Calculated properties

## VMnFeAl (F-43m)
vdW-DF2 results
remark: doubtful
net moment: 0.2 μB per atom
measured: saturation moment per atom = 0.21 μB (quaternary Heusler with Fe/Mn disorder, 3 K, isothermal magnetization)

## Co$_4$Fe$_2$NiRu$_3$ (Pm, no. 6)
TM results
net moment: 1.1 μB per atom

## Co$_4$CuNi(11$\bar{2}$0) surface (P3m1, no. 156), slab thickness = 4.9 Å
PBEsol results
net moment: 1.3 μB per atom

## Fe2Pd8Al (C2/m), (001) surface, 17.4 Å film
r2SCAN results
net moment: 0.8 μB per atom